Calculated properties

Crystal  Symmetry  System  lab value  Method  Remark  V/N [Å^3/atom]
tetragonal YZnSn2  P4/nmm  +3.6% uniaxial strain along [100]  -  r2SCAN  -  24
Hf6AlGaN2  Amm2  -  -  SevenNet-0 (machine-learned potential)  -  17
Mn4GaAl  Cmmm  -  -  r2SCAN  -  11
Cu4Si  I4/m  -  -  HSE12  -  12
double perovskite Ba2MgUO6  -  +1% biaxial strain in the (111) plane  -  PET-OMat-S+D3(BJ) (machine-learned potential)  -  15
tetragonal U2RuGa8  P4/mmm  +1.6% uniaxial strain along [001]  unstrained U2RuGa8 (P4/mmm): volume 18.53 Å³/atom (diffraction)  LDA  not the ground state; doubtful  17
tetragonal Pd5Ag2S  I4mm  -  -  HSE03+SOC  -  16
Mg2SnHg2S5  R3m  at 4 GPa  -  PET-OMAD-S (machine-learned potential)  -  19